Computed values

Compound	Space group	Method	Result	observed
Na3VO2F4	Pc	r²SCAN	mass per unit volume 3.12 g/cm³; decomposition energy (negative if stable) 1 meV atom⁻¹; cohesive energy per atom 4.58 eV atom⁻¹	-
Er1 Mo1 O4	No. 129	r²SCAN	mass per unit volume 6.96 g/cm³; decomposition energy (negative if stable) 168 meV atom⁻¹	-
cesium strontium trifluoride	No. 62	r²SCAN+rVV10	theoretical smallest direct gap 7.26 eV	-
rubidium cadmium trichloride	No. 123	r²SCAN, of the electrons alone, at long wavelengths	real part of the refractive index 1.764; double refraction 0.051	RbCdCl3 (Pnma): refractive index 1.736 (powder, at 589 nm, greatest principal value, grain immersion in white light)
diamond cubic elemental silicon	No. 227	LAK	formation enthalpy 0.00 eV atom⁻¹	-
K4 Mg1 P2	No. 166	HSE	theoretical bandgap energy 1.16 eV	-
CsGaS2-mC16	-	HSE	theoretical bandgap energy 4.41 eV	-
Ga1 Pt1 Th1	No. 189	r²SCAN	mass per unit volume 12.94 g/cm³; decomposition energy (negative if stable) -42 meV atom⁻¹; cohesive energy per atom 5.96 eV atom⁻¹; DOS(EF) 0.35 per eV per atom	-